DFT results

| formula | space group | system | observed | functional | volume [Å³/atom] |
|---|---|---|---|---|---|
| A15 Mo$_3$Al | Pm-3n, cubic | - | - | DFT-PBEsol | 15 |
| antiperovskite Sr$_3$NSb | Pm-3m, cubic | (111) in-plane biaxial strain of +1.6% | - | PET-OMAD-S+D3(BJ) (machine-learned potential) | 26 |
| B1 barium oxide | - | at 3 GPa | - | DFT (r2SCAN) | 21 |
| GaBAs$_2$ | P-4m2, tetragonal | - | - | DFT (r2SCAN) | 18 |
| MoZrTiN$_3$ | I4mm, tetragonal | - | - | DFT-PBEsol | 10 |
| 2H-SiC | P63mc | - | volume = 10.34 Å³/atom (diffraction) | GFN1-xTB (tight binding) | 11 |
| PdS | P42/mmc | - | PdS (P42/m): volume = 17.08 Å³/atom (diffraction) | PET-MAD-S 1.6 (machine-learned potential) | 19 |
| Hg$_4$TeS$_3$ | P-43m, cubic | - | - | DFT (r2SCAN) | 28 |